Calculations on NiAgAl4 intermetallic (space group P3m1, trigonal) with DFT-LDA (remark: doubtful: it includes the strain energy of another functional's geometry) yield a formation energy per atom of -0.2 eV atom⁻¹.
Calculations on ZrP2O6Cl2 (space group P-3m1) with HSE06+D3(BJ) yield a formation energy per atom of -2.5 eV atom⁻¹.
Calculations on Sr2Mg5Si3 (space group P4mm) with r²SCAN+D4 yield a formation energy per atom of -0.3 eV atom⁻¹.
With HSE, we obtain for Nb2WMo intermetallic (space group Fm-3m, cubic) a formation energy per atom of -0.1 eV atom⁻¹.
Calculations on double perovskite Ba2YSbO6 with BLYP (remark: doubtful: it includes the strain energy of another functional's geometry) yield a formation energy per atom of -2.7 eV atom⁻¹.
With RPA@r²SCAN, we obtain for WMoS4 (space group Cm) a formation energy per atom of -1.0 eV atom⁻¹.
Calculations on Ni7Pd9 intermetallic (space group I4/mmm, tetragonal) with MACE-MPA-0 (machine-learned potential) yield a formation energy per atom of 0.0 eV atom⁻¹.
Calculations on SiSe2 (space group I-42d, tetragonal) with RPA@r²SCAN (remark: doubtful: it includes the strain energy of another functional's geometry) yield a formation energy per atom of -0.5 eV atom⁻¹. When SiSe2 (Ibam) is measured, the formation enthalpy is -180 kJ/mol (298 K, thermochemical tables).
Calculations on TiCo8 (space group I4/mmm) with mBEEF (remark: doubtful: it includes the strain energy of another functional's geometry) yield a formation energy per atom of -0.1 eV atom⁻¹.
Calculations on Zr2SnSe6 (zirconium tin selenide) (space group C2/m, monoclinic) with rev-vdW-DF2 yield a formation energy per atom of -1.0 eV atom⁻¹.
Calculations on Ba2CoAuN2 (barium cobalt gold nitride) (space group Pmmm, orthorhombic) with PET-OMat-S (machine-learned potential) yield a formation energy per atom of -0.3 eV atom⁻¹.
With GGA-PBEsol, we obtain for LaAgSe (space group P4/nmm) a formation energy per atom of -0.9 eV atom⁻¹.
With SevenNet-0 (machine-learned potential), we obtain for Ba2SnO2Se2 (space group P21/m, monoclinic) a formation energy per atom of -1.8 eV atom⁻¹.
With r²SCAN, we obtain for SrPdFeAs2 (space group F222) (remark: doubtful: it includes the strain energy of another functional's geometry) a formation energy per atom of -0.7 eV atom⁻¹.
With SevenNet-0 (machine-learned potential), we obtain for WMo2NbSe8 (tungsten molybdenum niobium selenide) (space group P3m1, trigonal) (remark: doubtful: it includes the strain energy of another functional's geometry) a formation energy per atom of -0.7 eV atom⁻¹.
Calculations on HfSn7B4N4 (space group Cm, monoclinic) with HSE (remark: doubtful: it includes the strain energy of another functional's geometry) yield a formation energy per atom of 0.3 eV atom⁻¹.
With GGA-PBEsol, we obtain for Li7Sn intermetallic (space group P-1, triclinic) a formation energy per atom of -0.2 eV atom⁻¹.
Calculations on AgCu3 intermetallic (space group P4/nmm, tetragonal) with rSCAN (remark: doubtful: it includes the strain energy of another functional's geometry) yield a formation energy per atom of 0.1 eV atom⁻¹.
With HSE, we obtain for Ba4Sn2SO7 (space group C2/m, monoclinic) a formation energy per atom of -2.2 eV atom⁻¹.
With r²SCAN+rVV10, we obtain for HgPbS2 (mercury lead sulfide) (space group P-4m2, tetragonal) a formation energy per atom of -0.3 eV atom⁻¹.
With SevenNet-l3i5 (machine-learned potential), we obtain for Ca2SF2 (space group P-3m1, trigonal) a formation energy per atom of -3.2 eV atom⁻¹.
With rVV10, we obtain for TiVMn2S8 (titanium vanadium manganese sulfide) (space group P-1, triclinic) (P-1 site ordering, fraction of unlike pairs = 33%) (remark: doubtful) a formation energy per atom of -0.9 eV atom⁻¹.
With DFT-LDA, we obtain for Li2V2Se3S (space group P3m1, trigonal) (remark: doubtful: it includes the strain energy of another functional's geometry) a formation energy per atom of -1.1 eV atom⁻¹.
With GGA-PBEsol, we obtain for Ca4AuCu3 intermetallic (space group Pmm2, orthorhombic) a formation energy per atom of -0.3 eV atom⁻¹.